DFT results

According to r²SCAN+SOC, monoclinic Ba2N2Br [C2/c] (under uniaxial strain of -2.4% in the [100] direction) has an electronic density of states near the Fermi level (within about 0.2 eV) of 0.446 states/eV per atom.
At the LDA level, tetragonal HfCu6Ga [P4/mmm] shows an electronic density of states near the Fermi level (within about 0.2 eV) of 0.514 states/eV per atom.
According to HSE06, VNb6In [Pm-3] has an electronic density of states near the Fermi level (within about 0.2 eV) of 0.700 states/eV per atom.
According to vdW-DF-C09, orthorhombic Ge8SiC [Imm2] (-3.6% biaxial (001) strain at constant perpendicular cell length) has an electronic density of states near the Fermi level (within about 0.2 eV) of 0.088 states/eV per atom, an energy relative to the unstrained structure of 31.63 meV atom⁻¹ and an average in-plane stress (tensile positive) of -7.467 GPa.
According to PBEsol+SOC, Heusler TiCo2Sn [Fm-3m] has an electronic density of states near the Fermi level (within about 0.2 eV) of 0.386 states/eV per atom, a highest spin magnetic moment among all atomic sites of 1.039 μ_B and a magnitude of the largest atomic orbital magnetic moment of 0.039 μ_B. Experiment gives it an ordered moment of 1.03 μB (for Co, Moment per Co).
According to r²SCAN-L, Nb2AuC [R-3m] (+1.5% biaxial strain in the (10-10) plane) has an electronic density of states near the Fermi level (within about 0.2 eV) of 0.527 states/eV per atom, an average electron speed at the Fermi level of 4.472 10⁵ m/s, an energy relative to the unstrained structure of 6.496 meV atom⁻¹ and an average in-plane stress (tensile positive) of 4.852 GPa.
According to PBEsol, monoclinic CsBiN [C2/m] ((010) in-plane biaxial strain of +1%) has an electronic density of states near the Fermi level (within about 0.2 eV) of 0.554 states/eV per atom, an energy relative to the unstrained structure of 0.431 meV atom⁻¹ and an average in-plane stress (tensile positive) of 0.178 GPa.
According to r2SCAN, monoclinic Y3LuCo4 [Cm] (at p = 2.5 GPa) has an electronic density of states near the Fermi level (within about 0.2 eV) of 0.892 states/eV per atom.
At the HSE06 level, orthorhombic VGa [Cmcm] ((001) in-plane biaxial strain of -0.75%) shows an electronic density of states near the Fermi level (within about 0.2 eV) of 0.216 states/eV per atom and an average electron speed at the Fermi level of 4.288 10⁵ m/s.
According to BEEF-vdW, rhombohedral MoAg2 [R-3m] has an electronic density of states near the Fermi level (within about 0.2 eV) of 0.746 states/eV per atom and an average electron speed at the Fermi level of 5.654 10⁵ m/s.
At the r2SCAN level, rock-salt InAs [Fm-3m] shows an electronic density of states near the Fermi level (within about 0.2 eV) of 0.543 states/eV per atom, an average electron speed at the Fermi level of 7.924 10⁵ m/s, a direction-averaged ω_p of 6.801 eV and a ρ_0λ averaged over transport directions of 9.880 10⁻¹⁶ Ω m².
According to PBEsol, monoclinic Zr2TaC2 [C2/c] has an electronic density of states near the Fermi level (within about 0.2 eV) of 0.397 states/eV per atom, an isotropic shear modulus μ (Hill approximation) of 129.7 GPa, a VRH Young's modulus of 317.6 GPa, a Poisson's ratio (Hill) of 0.225, an isotropic aggregate V_P of 6.403 km s⁻¹ and a polycrystalline transverse sound velocity of 3.815 km s⁻¹.
According to LDA, karelianite (vanadium(III) oxide) (under uniaxial strain of +2.4% in the [0001] direction) has an electronic density of states near the Fermi level (within about 0.2 eV) of 0.630 states/eV per atom, a spin polarisation in the vicinity of the Fermi level of 53.10 % and a highest spin magnetic moment among all atomic sites of 1.269 μ_B. In experiments on unstrained V2O3 (R-3c), the ordered moment is 1.2 μB (for V).
According to PBEsol, orthorhombic ScSi2 (scandium disilicide) [Cmcm] has an electronic density of states near the Fermi level (within about 0.2 eV) of 0.367 states/eV per atom.
According to mBEEF, orthorhombic TaSe2F [Imma] has an electronic density of states near the Fermi level (within about 0.2 eV) of 0.188 states/eV per atom.
At the AM05 level, tetragonal Ti2AuAg3 [P4mm] (lattice fixed to that of Sc2AuAg3) shows an electronic density of states near the Fermi level (within about 0.2 eV) of 0.741 states/eV per atom, a spin polarisation in the vicinity of the Fermi level of 29.05 % and a highest spin magnetic moment among all atomic sites of 0.428 μ_B.
According to LDA, orthorhombic NbIrZn [Cmcm] has an electronic density of states near the Fermi level (within about 0.2 eV) of 0.494 states/eV per atom.
At the HSE06 level, CuAl2-type Zr2Ni shows an electronic density of states near the Fermi level (within about 0.2 eV) of 0.641 states/eV per atom.
According to AM05, tetragonal BaTa2P2 [I4/mmm] (lattice fixed to that of BaV2P2) has an electronic density of states near the Fermi level (within about 0.2 eV) of 0.363 states/eV per atom.
At the r2SCAN level, Ti2Ni3 [C2/m] shows an electronic density of states near the Fermi level (within about 0.2 eV) of 0.862 states/eV per atom.
According to GW (G₀W₀@PBEsol), cubic Ta2VMo [Fm-3m] has an electronic density of states near the Fermi level (within about 0.2 eV) of 1.235 states/eV per atom and an average electron speed at the Fermi level of 5.015 10⁵ m/s.
According to r²SCAN+SOC, ZnPd2Al4 [Cmmm] has an electronic density of states near the Fermi level (within about 0.2 eV) of 0.198 states/eV per atom.
According to r2SCAN, trigonal BaLaPd2P2 [P-3m1] has an electronic density of states near the Fermi level (within about 0.2 eV) of 0.246 states/eV per atom, a direction-averaged ω_p of 3.516 eV, a Drude plasma frequency for light polarized in the basal plane of 4.286 eV, a Drude plasma frequency for light polarized along c of 0.591 eV, a ρ_0λ averaged over transport directions of 27.15 10⁻¹⁶ Ω m² and a resistivity–mean free path product in the basal plane of 18.28 10⁻¹⁶ Ω m².
According to LDA, tetragonal Hf4W [I4/m] has an electronic density of states near the Fermi level (within about 0.2 eV) of 1.240 states/eV per atom.
At the optB88-vdW level, tetragonal La4Pd2Zn2BC [I4/mmm] shows an electronic density of states near the Fermi level (within about 0.2 eV) of 0.684 states/eV per atom.
According to vdW-DF3-opt1, tetragonal Ca3Al [P4/mmm] (lattice fixed to that of Ca3Mg) (remark: doubtful) has an electronic density of states near the Fermi level (within about 0.2 eV) of 1.392 states/eV per atom.
At the vdW-DF3-opt1 level, Sr2MoWO6 [P-1] shows an electronic density of states near the Fermi level (within about 0.2 eV) of 0.385 states/eV per atom.
At the HSE06 level, tetragonal CaNiSi3 [I4mm] shows an electronic density of states near the Fermi level (within about 0.2 eV) of 0.241 states/eV per atom.
At the LDA (VWN) level, cubic Ti3Ru [Fm-3m] shows an electronic density of states near the Fermi level (within about 0.2 eV) of 1.875 states/eV per atom, an average electron speed at the Fermi level of 2.931 10⁵ m/s and a highest spin magnetic moment among all atomic sites of 0.000 μ_B.
According to r²SCAN+rVV10, trigonal HfSnSe2Te2 [P-3m1] has an electronic density of states near the Fermi level (within about 0.2 eV) of 0.235 states/eV per atom.
According to HSE06, hexagonal NaRh3B [P6/mmm] (lattice fixed to that of NaPt3B) has an electronic density of states near the Fermi level (within about 0.2 eV) of 0.574 states/eV per atom.
According to PBEsol, Nb2Pb [I4/mmm] has an electronic density of states near the Fermi level (within about 0.2 eV) of 0.476 states/eV per atom and an average electron speed at the Fermi level of 4.411 10⁵ m/s.